According to GGA-PBE, paraelectric LiNbO3 [R-3c] has a D_calc of 4.526 g/cc, an average nearest-neighbour interatomic distance of 1.989 angstrom, an a-axis lattice constant of 5.222 angstrom, a lattice constant c of 13.78 angstrom and a shortest Nb nearest-neighbor distance of 1.995 angstrom. Measurements on LiNbO3 (R-3c) find a = 5.138, c = 13.499 Å (diffraction). Measurements on LiNbO3 (trigonal 3m, R3c) find a density of 4.64 g/cm³ (single crystal).